Computed values

According to r²SCAN+rVV10, tetragonal europium beryllium nitride (EuBe2N2) (I4/mcm, tetragonal) has a shear modulus of 79 GPa and a Young's modulus of 196 GPa. At the DFT-r2SCAN level, a (11-23) slab of hexagonal potassium zinc antimonide (KZnSb) (P63/mmc, hexagonal) shows a surface energy of 0.45 J/m². At the PBE0 level, monoclinic beryllium iron oxide (Be15FeO16) (Cm, monoclinic) shows a density of 3.26 g/cm³ and an energy above competing phases of 44 meV/atom. According to DFT-r2SCAN, Nb2W3Mo2 (R-3m) has a net moment of 0.00 μB per atom. At the r²SCAN+rVV10 level, orthorhombic SnSiSe2(111) (Pmc21, orthorhombic) shows a surface energy of 0.42 J/m². At the r²SCAN+rVV10 level, the (101) surface of CuHg2AlS4 (I-42m) shows a surface energy of 0.48 J/m². At the DFT-PBEsol level, triclinic barium tin molybdenum telluride (Ba15Sn8MoTe24) (P1, triclinic) shows an energy of formation of -1.11 eV per atom. According to vdW-DF3-opt2, orthorhombic TiGeTe4 (Cmc21, orthorhombic) has an energy of formation of -0.38 eV per atom. At the DFT-r2SCAN level, monoclinic Ba2UO2(PO4)2 (C2/m, monoclinic) shows a volume of 15.7 Å³ per atom. Measurements on it find a volume of 15.35 Å³/atom (293 K, diffraction). According to DFT-r2SCAN, bcc chromium(310) has a work function of 3.72 eV. In the lab, Cr (Im-3m) shows a work function of 4.5 eV. According to DFT-r2SCAN, monoclinic SrCa(O2)2 (C2, monoclinic) has an electronic permittivity by r2SCAN of 3.14. At the the study of a defect (r²SCAN, against HSE06's band edges) level, C in an interstitial position in rhombohedral copper tin sulfide (Cu4Sn7S16) (R3m, rhombohedral) shows a defect's formation energy in mid-gap, under the growth that favours it of 3.22 eV and an interstitial's formation energy in mid-gap, from its element of 3.22 eV. According to r²SCAN+rVV10, a (110) slab of tetragonal rubidium magnesium bromide (Rb3Mg2Br7) (I4/mmm, tetragonal) has a surface energy of 0.30 J/m². At the RPBE level, a (101) slab of orthorhombic MgNiIr intermetallic (Imma, orthorhombic) shows an adsorption energy of H by RPBE of -0.41 eV, an adsorption energy of S by RPBE of -1.293 eV and an adsorption energy of H less that of S by RPBE of 0.88 eV. According to r²SCAN+rVV10, CrNi5 (Cmmm) has an elongation of the equilibrium shape of 1.01, a flatness of the equilibrium shape of 1, a mean surface energy of the equilibrium shape of 2.73 J/m², a formation energy of a 5 nm particle of 0.261 eV per atom and a sphericity of the equilibrium shape of 0.94. According to r²SCAN+rVV10, hexagonal Sb2Si3O9 (P63/m, hexagonal) has a shear modulus of 43 GPa and a Young's modulus of 101 GPa. At the r²SCAN+rVV10 level, monoclinic barium tin sulfide (BaSnS2) (P21/c, monoclinic) shows a density of 4.62 g/cm³, an energy above competing phases of -15 meV/atom and a cohesive energy of 4.49 eV/atom. When it is measured, the density is 4.6298 g/cm³ (monoclinic, X-ray density). According to r²SCAN+U+rVV10, triclinic barium manganese tin iodide (Ba16Mn7SnI48) (P-1, triclinic) (remark: the magnetic order is undecided) has a largest atomic moment of 4.61 μB, a magnetisation of 0.02 T and a lead of parallel spins over the best other order of -1 meV per magnetic atom. According to DFT-r2SCAN, cubic platinum boride (Pt64B) (Fm-3m, cubic) (spin polarization neglected) has an energy of formation of 0.00 eV per atom. At the the study of doping limits (r²SCAN, against HSE06's band edges) level, tetragonal copper zinc indium sulfide (CuZn2InS4) (I-4, tetragonal) shows a n-type doping limit below the conduction-band bottom of 0.38 eV and a p-type doping limit above the valence-band top of 0.43 eV. At the r²SCAN+rVV10 level, tetragonal calcium palladium phosphide (CaPd2P2) (I4/mmm, tetragonal) shows an energy of formation of -0.93 eV per atom. At the r²SCAN+rVV10 level, monoclinic trititanium pentoxide (C2/m, monoclinic) shows a density of 4.32 g/cm³, an energy above competing phases of 15 meV/atom, a cohesive energy of 6.91 eV/atom and a states at Fermi level of 0.26 per eV per atom. When it is measured, the density is 4.21 g/cm³ (298 K) and the cohesive energy is 6.5978 eV per atom (monoclinic, 0 K). According to r²SCAN+rVV10, orthorhombic Ag2HgGeSe4 (Pmn21, orthorhombic) has an energy of formation of -0.23 eV per atom. At the r²SCAN+rVV10 level, hexagonal potassium mercury selenide (K6HgSe4) (P63mc, hexagonal) shows a density of 3.45 g/cm³, an energy above competing phases of -38 meV/atom and a cohesive energy of 2.75 eV/atom. Experiment gives K6HgSe4 (P63mc) a density of 3.4 g/cm³ (hexagonal, directly measured density).